First-principles data

CoGaRuTa in No. 111 by HSE03 -> calculated band gap 0.00 eV
sulfur dioxide in No. 41 by r²SCAN+D3(BJ) -> calculated band gap 2.86 eV
φ-AgIn2 in I4/mcm, -1.5% uniaxial strain along [001] by HSE06 hybrid DFT -> calculated band gap 0.00 eV [observed: unstrained AgIn2 (C16, I4/mcm): band gap 0 eV (a metal, no gap)]
silicon carbide in No. 156, sheared by +0.75% between the [11-20] and [0001] axes by SCAN0 -> calculated band gap 3.58 eV [observed: unstrained SiC (2H, P63mc): band gap 3.2 eV]
Mn2MoN in No. 160, (11-20) plane strained biaxially by -1% by HSE06 hybrid DFT -> calculated band gap 0.00 eV
Mg2S2TeZn in No. 36 by HSE06 hybrid DFT -> calculated band gap 3.48 eV
AgAuIn2Te4 in No. 82 by HSE06 hybrid DFT -> calculated band gap 0.48 eV
CrNbPt6 in No. 123 by r2SCAN meta-GGA -> calculated band gap 0.00 eV
Ag2CoSnS4 in I-4, -1% biaxial strain in the (001) plane by HSE06 hybrid DFT -> calculated band gap 2.06 eV
Sc5GaP6 in P4/mmm by HSE06 hybrid DFT -> calculated band gap 0.00 eV
Pb5Se5SnTe in No. 156 by HSE06 hybrid DFT -> calculated band gap 0.69 eV
Re3TaTi in No. 42, at p = 5 GPa by GGA-PBEsol -> calculated band gap 0.00 eV
1T-titanium diselenide, -0.75% strain applied along the [11-20] axis by HSE06+D3(BJ) -> calculated band gap 0.00 eV [observed: unstrained TiSe2 (1T, normal state (1x1x1), P-3m1): band gap 0.07 eV (300 K, earlier equilibrium experiments)]
orthorhombic lead chloride by r2SCAN meta-GGA -> calculated band gap 4.31 eV [observed: band gap 4.88 eV (orthorhombic, 298 K)]
NaTiS2 in P-3m1, at 10 GPa by AM05 -> calculated band gap 0.00 eV
Pb4MgS3Se2 in I4mm, +4.5% shear strain between [100] and [001] by HSE06 hybrid DFT (remark: doubtful: the cells may differ in a second way, such as a distortion that only some of them made, so their differences needn't come from the stated change) -> calculated band gap 1.09 eV